Simulation summary

PBEsol+D3 gives Cu3Sn in #194 (remark: doubtful: it includes the strain energy of another functional's geometry) an enthalpy of formation of -0.03 eV per atom. In the lab, Cu3Sn (ε) shows a formation enthalpy of -0.0777 eV/atom.

PBEsol+SOC gives Cr2As in #225 (remark: not the ground state) an electronic DOS in a window of about ±0.4 eV centered on the Fermi energy of 1.304 states/eV per atom, a maximum site-projected spin moment of 1.903 μ_B and a maximum absolute site-resolved orbital moment m_orb of 0.008 μ_B. In the lab, Cr2As (Cu2Sb type, P4/nmm) shows an ordered moment of 0.4 μB (for Cr, site M(I)).

DFT (PBEsol) predicts that C11b Cr2Al in I4/mmm has a bulk modulus B of 200 GPa.

r2SCAN-L predicts that TaNi3Ga2 in #123 has an electronic DOS in a window of about ±0.4 eV centered on the Fermi energy of 0.687 states/eV per atom.

r2SCAN meta-GGA predicts that LaCuAuGe2 in #119 has a length of lattice vector a of 4.317 angstrom, a c lattice constant of 10.48 angstrom, a ρ of 9.260 g/cm³, an average nearest-neighbor distance ⟨d_NN⟩ of 2.681 angstrom and a mean Ge–neighbor distance (5 nearest neighbors) of 2.545 angstrom.

revTPSS gives C15 NbCr2 in #227 a cell volume per atom of 13.5 Å³ per atom. Experiment gives it a volume of 14.13 Å³/atom (diffraction).

r2SCAN meta-GGA predicts that Ti3InN in #221 has an enthalpy of formation of -0.98 eV per atom.

DFT (PBEsol) gives Sr2Au in #225 a cell volume per atom of 35.9 Å³ per atom.